DFT results

According to PBE+SOC, ZrSi2 in I4/mmm has a volume of 17 Å³ per atom. Experimentally, ZrSi2 (Cmcm) has a volume of 16.71 Å³/atom (diffraction).

According to DFT (r2SCAN), CuSbTeSe in R3m has a volume of 27 Å³ per atom.

According to DFT (r2SCAN), Ni2AsBr in P-4m2 has a volume of 18 Å³ per atom.

At the revPBE+D3(BJ) level, WZ AlAs (biaxially strained by +3% in the (0001) plane) shows a volume of 23 Å³ per atom. In experiments on unstrained AlAs (F-43m), the volume is 22.67 Å³/atom (diffraction).

According to DFT (r2SCAN), CSi7 in Cm (biaxially strained by +1.5% in the (001) plane) has a volume of 18 Å³ per atom.

According to MEAM (force field), Fe9Co5Ni2 in P4/mmm (-3.6% strain applied along the [100] axis) has a volume of 12 Å³ per atom.

According to DFT-PBE, ScYAl2O6 in Imm2 has a volume of 10 Å³ per atom.

According to DFT-PBE, HgAg3 in Pm-3m has a volume of 19 Å³ per atom.